At the GGA-PBE level, MnZn2S3 (I-4m2) shows an effective mass of electrons of 0.56 m₀.
At the PBE+D3(BJ) level, ordered InSe0.5S0.5 (P-3m1) (P3m1 configuration, 0% heteroatomic pairs) shows a calculated band gap of 0.56 eV.
According to DFT-LDA, AgIn (C2/m) (biaxially strained by +3% in the (001) plane) has a volume per atom of 20.1 Å³ per atom.
At the SCAN level, K3NaCuCl6 (R-3m) (remark: doubtful: it includes the strain energy of another functional's geometry) shows an E_form of -1.75 eV per atom.
At the PW91 level, NbSnS4 (Cmmm) shows a calculated band gap of 0.00 eV.
According to GGA-PBEsol, CaGeCO (P3m1) has an electronic DOS in a window of about ±0.2 eV centered on the Fermi energy of 0.939 states/eV per atom and an average vF of 1.703 10⁵ m/s.
At the GGA-PBEsol level, BaPbHf2O6 (Pmm2) (+0.8% uniaxial strain parallel to [001]) shows a cell parameter a of 4.126 Å, a length of lattice vector b of 8.243 Å, a length of lattice vector c of 4.180 Å, a density of 9.315 g/cm³, an average nearest-neighbour interatomic distance of 2.176 Å and a min. Ba–1NN distance of 2.852 Å.
At the GGA-PBE level, AlCo (Pm-3m) (lattice fixed to that of HfCo) shows a net magnetization of 0.26 μ_B/atom.
At the MACE-MPA-0 (machine-learned potential) level, Al8P7N (R3m) shows a Voigt–Reuss–Hill shear modulus of 35.48 GPa, a modulus of elasticity (Hill average) of 94.92 GPa, an elastic stiffness c11 of 141.8 GPa, an elastic stiffness c12 of 84.23 GPa, an elastic stiffness c13 of 59.40 GPa and an elastic stiffness c33 of 189.9 GPa.
At the GGA-PBE level, Au (Im-3m) shows a volume per atom of 18.0 Å³ per atom. Measurements on Au (Fm-3m) find a volume of 16.96 Å³/atom (diffraction).
According to rVV10, CrN (I4/mmm) has a volume per atom of 9.1 Å³ per atom. As measured, CrN (Fm-3m) has a volume of 8.92 Å³/atom (diffraction).
At the r²SCAN level, Ta4Si3Ge (Pmmm) shows an electronic DOS in a window of about ±0.2 eV centered on the Fermi energy of 0.408 states/eV per atom.
At the PBE+D3(BJ) level, AlPS4 (P-42c) (+1.6% biaxial strain in the (001) plane) shows a cell parameter a of 5.775 Å, a density of 2.189 g/cm³, an average nearest-neighbour interatomic distance of 2.105 Å, a min. P–1NN distance of 2.072 Å and a longest P bond length in the first coordination shell of 2.072 Å.
According to SevenNet-l3i5 (machine-learned potential), TiSi2 (Immm) (remark: without LO-TO splitting) has a highest Γ-point phonon frequency of 340 1/cm.
At the HSE06@PBE level, ordered Ge0.2Si0.8C (I-4) shows a calculated band gap of 2.36 eV.
According to PET-MAD-S 1.6+D3(BJ) (machine-learned potential), Al6PAs3Sb2 (Pmm2) has an E_form of -0.46 eV per atom.
According to PET-OMAD-S (machine-learned potential), HfAlC2 (P4/mmm) has a B0 of 212 GPa.
According to PBE+D3(BJ), Pt3S2Se4 (C2/m) (-2.4% biaxial strain in the (001) plane, other dimensions held) has a calculated band gap of 0.00 eV.
According to rev-vdW-DF2, Hf2ZrNbO8 (P-4m2) (biaxially strained by +0.5% in the (110) plane) (remark: doubtful) has an electronic DOS in a window of about ±0.4 eV centered on the Fermi energy of 0.260 states/eV per atom.
At the GGA-PBE level, chalcopyrite LiInTe2 (biaxially strained by +1.5% in the (001) plane) shows an E_strained − E_unstrained of 1.020 meV/atom and a mean in-plane normal stress in the tension-positive convention of 0.372 GPa.
At the GGA-PBE level, AgCd2CCl (Imma) (ordered variant in Cm) shows a volume per atom of 19.0 Å³ per atom.
At the GGA-PBEsol level, Li3Ni3AgO8 (R-3m) shows an electronic DOS in a window of about ±0.4 eV centered on the Fermi energy of 0.510 states/eV per atom, a spin polarisation of the electronic states near the Fermi level of 47.24 % and a largest atomic spin magnetic moment of 0.577 μB.
At the DFT-LDA level, Ca2SnSb (Amm2) shows an E_form of -0.79 eV per atom.
At the revPBE level, LaLuO3 (P3m1) shows a calculated minimum direct energy gap of 4.444 eV. As measured, LaLuO3 (perovskite, Pnma) has an optical gap of 5.6 eV.
According to GGA-PBE, ordered Mg0.75Zn0.25O (P3m1) has a cell parameter a of 3.278 Å, a length of lattice vector c of 10.53 Å, a density of 3.428 g/cm³, an average nearest-neighbour interatomic distance of 1.993 Å and a minimum nearest-neighbour distance for Zn of 2.008 Å.
At the MS2 level, ordered LiTa0.5Nb0.5O3 (I4mm) (biaxially strained by +1.5% in the (001) plane) shows an E_strained − E_unstrained of 4.848 meV/atom and a mean in-plane normal stress in the tension-positive convention of 4.367 GPa.
According to GFN1-xTB (tight binding), ordered W0.75Mo0.25Se2 (Pmm2) (biaxially strained by +1.5% in the (010) plane) (remark: doubtful) has an effective mass of electrons of 0.96 m₀.
According to DFT-LDA, ordered WSi1.5Ge0.5 (Amm2) (biaxially strained by +0.8% in the (001) plane) has an electronic DOS in a window of about ±0.2 eV centered on the Fermi energy of 0.114 states/eV per atom.
At the PBE+D3(BJ) level, trigonal SbI3 ((0001) biaxial strain, ε∥ = +3%, ε⊥ = 0) shows a wavenumber of the lowest-lying optical phonon at the Brillouin zone centre (negative if imaginary) of 33.94 1/cm, a direction-averaged optical dielectric constant of 6.967 and a directionally averaged long-wavelength refractive index of 2.639. Measurements on unstrained SbI3 (R-3) find an electronic permittivity of 4.4 (along c) and a refractive index of 2.78 (at 589 nm, 298 K).
At the vdW-DF-C09 level, ScAgBr4 (P2/m) (-2.4% uniaxial strain along [001], other dimensions held) shows a calculated band gap of 1.27 eV.
According to PBE+U, Eu5Zn2Ga7 (Cmcm) has a largest atomic spin magnetic moment of 6.750 μB.
According to GGA-PBEsol, an ultrathin sheet of VSn3S8 (strained +3% along both in-plane axes) (remark: doubtful: the cells may be in different spin or electronic states, so their differences needn't come from the stated change) has an electronic DOS in a window of about ±0.2 eV centered on the Fermi energy of 0.512 states/eV per atom, a largest atomic spin magnetic moment of 0.001 μB, an E_strained − E_unstrained of 16.99 meV/atom and a spin polarisation of the electronic states near the Fermi level of 91.34 %.